DFT results

PET-MAD-S 1.6 (machine-learned potential) predicts that HfTi2TaSi8 [#6] has a V/N of 15 Å^3/atom.

PET-OMat-S (machine-learned potential) gives Mg3ZnTe4 [#215] a V/N of 33 Å^3/atom.

optB88-vdW gives NiCu2Al [#10] a V/N of 12 Å^3/atom.

MACE-MPA-0 (machine-learned potential) predicts that Ge3Si2C3 [#6] (biaxial ε∥ = +0.8%, (100) plane) has a V/N of 14 Å^3/atom.

RPBE+D3 predicts that GaBNP [P-6m2] (+1.2% biaxial strain in the (0001) plane) has a V/N of 16 Å^3/atom.

DFT (PBE) gives Ca2BiTaO6 [#123] a V/N of 15 Å^3/atom.

DFT (r2SCAN) predicts that Zn4Ta2O9 [#165] (biaxial ε∥ = -1%, (0001) plane) has a V/N of 11 Å^3/atom.

DFT (PBE) predicts that TiTaO4 [#109] has a V/N of 12 Å^3/atom.

SevenNet-0 (machine-learned potential) gives Cu2FeGeS4 [I-42m] (+0.8% uniaxial strain along [001]) (remark: not the ground state) a V/N of 19 Å^3/atom. Experimentally, unstrained Cu2FeGeS4 (I-42m) has a volume of 18.63 Å³/atom (diffraction).

PET-OMat-S (machine-learned potential) predicts that Co4SiGe3 [#146] (biaxial ε∥ = +2%, (0001) plane) has a V/N of 12 Å^3/atom.

DFT (PBEsol) predicts that ScGaO3 [#194] (under uniaxial strain of +2% in the [0001] direction) has a V/N of 11 Å^3/atom.

PET-OMAD-S (machine-learned potential) predicts that Si2CGe [P3m1] (+1% biaxial strain in the (0001) plane) has a V/N of 15 Å^3/atom.